Simulation summary

* Ga3AsSb2 (P3m1), (11-20) surface, 4.2 Å film: DFT-PBEsol calculated direct band gap 1.375 eV
* AlMgO4Sc (R3m, rhombohedral): DFT-r2SCAN calculated direct band gap 5.141 eV
* CsCl-type caesium iodide(110), thickness t = 9.9 Å: HSE06@PBE calculated direct band gap 4.153 eV; vs observed: bulk CsI (Pm-3m): band gap = 6.2 eV
* WMoS2Se2 (Pm), sheet, 3 layers: HSE06@PBE calculated direct band gap 1.839 eV; vs observed: WMoS2Se2 (alloy, P63/mmc): optical gap = 1.74 eV (nanostructure, UV-Vis absorbance)
* rutile germanium(IV) oxide: DFT-PBE calculated direct band gap 1.227 eV; vs observed: optical gap = 5.35 eV (rutile, direct-allowed transition)
* β-trisilicon tetranitride: DFT-PBEsol calculated direct band gap 4.380 eV; vs observed: Si3N4 (c (cubic), Fd-3m): band gap = 4.8 eV
* TiSiO4 (titanium orthosilicate) (P2/c, monoclinic): DFT-PBE calculated direct band gap 2.713 eV
* wurtzite MgTe (P63mc), (10-10) surface, 8.0 Å film: r²SCAN+D3(BJ) calculated direct band gap 3.038 eV; vs observed: bulk MgTe (β, wurtzite, P63mc): band gap = 3.49 eV (direct)
* hexagonal GaTe (P63/mmc), sheet, 3 layers: PBE+D3+SOC calculated direct band gap 0.913 eV; vs observed: GaTe (P63/mmc): smallest direct gap = 1.45 eV (film, optical transmission)
* α-PtO2 (P-3m1), sheet, 1 layer: HSE06@PBE calculated direct band gap 3.758 eV
* α-quartz silicon(IV) oxide(0001), thickness t = 12.7 Å: DFT-PBEsol calculated direct band gap 3.777 eV; vs observed: bulk SiO2 (P42/mnm): optical gap = 8.75 eV (single crystal, 290 K, optical absorption threshold)
* BiInSe2Te (R3m, rhombohedral), two-dimensional (2D) nanosheet, thickness of 2 layers: PBE+D3(BJ) calculated direct band gap 0.340 eV
* As2In3Sb(11-20) (P3m1, trigonal), thickness t = 6.6 Å: HSE03 calculated direct band gap 0.974 eV
* HfSiO4 (I41/amd), (110) surface, 9.4 Å film: HSE06@PBE calculated direct band gap 6.171 eV
* InGaAs2 (Pmn21), (100) surface, 6.2 Å film: HSEsol calculated direct band gap 0.919 eV; vs observed: bulk Ga0.5In0.5As (alloy, F-43m): band gap = 0.75 eV
* Na3LiS4 (P-6m2), (11-20) surface, 4.3 Å film: HSE06@PBE calculated direct band gap 2.785 eV
* ordered GaP0.25As0.75(11-20) (R3m, rhombohedral), thickness t = 10.1 Å: HSE03 calculated direct band gap 1.508 eV; vs observed: GaP0.25As0.75 (alloy, F-43m): band gap = 1.72 eV (film, photoluminescence)
* ordered Sc0.5In0.5N, (110) surface slab, ~9 Å thick ({100} of the parent cubic lattice), outermost Sc replaced by Al: DFT-PBE calculated direct band gap 0.828 eV
* SnSiO4 (Cmmm): TPSS calculated direct band gap 2.302 eV
* ordered GaSe0.5S0.5 (R3m, rhombohedral), two-dimensional (2D) nanosheet, thickness of 3 layers: HSE06@PBE calculated direct band gap 2.193 eV
* Al3GaN3P(11-20) (P3m1, trigonal), thickness t = 5.0 Å: revPBE calculated direct band gap 1.463 eV
* MgBi2O6 (P42/mnm), (100) surface, 7.3 Å film: LAK calculated direct band gap 1.190 eV; vs observed: bulk MgBi2O6 (P42/mnm): optical gap = 1.61 eV (diffuse reflectance)
* AsGa3P2(11-20) (P3m1, trigonal), thickness t = 3.9 Å: HSE06@PBE calculated direct band gap 2.700 eV
* ordered Sn0.25Si0.75(100) (Pmn2_1, orthorhombic), H-terminated 4.0 Å slab: DFT-r2SCAN calculated direct band gap 2.235 eV